Benchmark for CoC8O4F4·4H2O (P-1)

Volume. In the lab it is 9.97 Å³/atom (293 K, diffraction). Calculations give 9.25 Å³/atom with r²SCAN+U+rVV10.